DFT results

crystal	space group	case	method	remark	total magnetic moment per atom [μB/atom]	experiment
FeI₃O₉	P6₃, no. 173	uniaxial strain ∥ [0001]: +2.4%, transverse dimensions constant	optB88-vdW	not the ground state; doubtful	0.38	-
PdNi₃	Cmmm, no. 65	-	GGA-PBE	-	0.52	Ni0.75Pd0.25 (alloy, Fm-3m): saturation moment per atom 0.59 μB
CoTa2O6	P42/mnm	+1.5% uniaxial strain along [100]	PBE+U	-	0.33	-
TaPb₂RuO₆	Fm3̄m, no. 225	-	r²SCAN	-	0.10	-
RhFe₃N	Pm3̄m, no. 221	(111) biaxial strain, ε = +1.6%	WC	-	1.46	unstrained RhFe3N (Pm-3m): saturation moment per atom 1.66 μB (powder, saturation magnetisation)
Mn₂SSe	C222, no. 21	+3.38% shear, axes [001] and [100]	TPSS	-	0.00	-
Al₃NiBa₂O₈	P2₁, no. 4	-	PBE+U	-	0.21	-
CoPtW₆	Pm3̄, no. 200	-	GGA-PBEsol	-	0.21	-